Calculated properties

Pb3O4 (Pbam), at 6 GPa by HISS → calculated band gap 2.15 eV; vs measured: Pb3O4 (red lead, P42/mbc) at ambient pressure: band gap = 2.25 eV
Fe3IrN (Pm-3m) by HSE12s → calculated band gap 0.00 eV
ZnBeSeTe (Pmm2), -2% (010) biaxial strain by DD-r2SCANH+SOC → calculated band gap 2.33 eV
AgLa$_2$N$_2$O (C2/m) by r2SCAN → calculated band gap 0.42 eV
NiCoY$_2$ (P4/mmm) by HSE06 → calculated band gap 0.00 eV
BiCd$_2$PO$_6$ (Cmc2$_1$) by r2SCAN → calculated band gap 3.14 eV
C10H10AuN2S8 (P-1) by rev-vdW-DF2 → calculated band gap 0.20 eV
NbLi$_3$S$_2$Se$_2$ (Cmm2), +0.8% (100) biaxial strain by HSE06 → calculated band gap 3.44 eV
Ga$_5$PAs$_4$ (R$\bar{3}$m) by r2SCAN → calculated band gap 0.00 eV; vs measured: GaP0.2As0.8 (alloy, F-43m): band gap = 1.67 eV (polycrystal, 1e+17 carriers per cm³, 300 K, direct, electroreflectance)
PbGe$_3$Te$_4$ (R$\bar{3}$m) by HSE06 → calculated band gap 0.74 eV
SrTeF6 (C2/m) by HSE06 → calculated band gap 5.67 eV
barium yttrium niobate (Ba$_2$YNbO$_6$) (Fm$\bar{3}$m) by GW (G0W0 from PBEsol) → calculated band gap 4.53 eV; vs measured: band gap = 3.8 eV (powder, diffuse reflectance)
FeNaCs$_2$I$_6$ (P$\bar{3}$m1) by PBEsol → calculated band gap 0.00 eV
IAtCl$_2$ (P$\bar{1}$), under 0.5 GPa pressure by rVV10 → calculated band gap 0.20 eV
TaLaMg$_2$O$_6$ (C2/m) by vdW-DF2 → calculated band gap 3.15 eV
Ni$_5$S (P$\bar{1}$), in the Pd$_5$S lattice by HISS → calculated band gap 0.00 eV
Bi$_4$Pt$_4$Ti$_3$ (I$\bar{4}$2m), +2% biaxial strain parallel to (100), zero out-of-plane strain by GW (G0W0 from HSE06) → calculated band gap 0.61 eV
Mg3S2Te (P-3m1) by HSE06 → calculated band gap 0.83 eV
CSe2 (P42/mnm), at 1 GPa by rVV10 → calculated band gap 1.58 eV
Pb$_5$Se$_2$S$_2$Te (Immm), in the Ba$_5$Se$_2$S$_2$Te lattice by HSE06 → calculated band gap 1.08 eV
C8H12N4 (P-1), at 1 GPa by r2SCAN+rVV10 → calculated band gap 3.27 eV
CuNb$_6$AsP (P$\bar{6}$), +2.4% biaxial strain parallel to (0001), zero out-of-plane strain by OFR2 → calculated band gap 0.00 eV
Cu3Au-type Ir$_3$V, under 2 GPa pressure by BEEF-vdW → calculated band gap 0.00 eV
SnIn$_7$Pt$_4$Rh$_2$ (Pm), ε_[100] = -0.8%, uniaxial by HSE12 → calculated band gap 0.00 eV
Pb4Sn2Te3Se3 (C2/m) by HSE06 → calculated band gap 0.48 eV
Co3Cu8 (C2/m) by PBEsol → calculated band gap 0.00 eV
CdCu$_2$O$_4$ (I4$_1$/a), -1.5% (001) biaxial strain by HSE06 (remark: doubtful: two programs disagree under PBEsol) → calculated band gap 1.72 eV
K2MnGeF6 (R-3) by evGW0@r2SCAN → calculated band gap 5.59 eV
BaMn2PBi (I4mm) by r2SCAN (remark: not the ground state) → calculated band gap 0.00 eV
LiMnBiO (Pmma) by LDA → calculated band gap 0.00 eV
Pb$_3$MgS$_3$Se (R3m), +1.5% (0001) biaxial strain by revPBE0 → calculated band gap 1.58 eV
BaSrSi4 (P6/mmm) by PBEsol → calculated band gap 0.00 eV